Computed values

RbFeMo₂O₈ in P3̄m1, trigonal
functional: r²SCAN
spin magnetic moment μ_S on the iron atom: 3.94 μ_B
measured: RbFeMo2O8 (P-3): ordered moment = 3.9 μB (for Fe)

beta-FeSO₄
functional: DFT-LDA
spin magnetic moment μ_S on the iron atom: 3.24 μ_B
measured: FeSO4 (CrVO4 type, Cmcm): ordered moment = 4.1 μB (for Fe)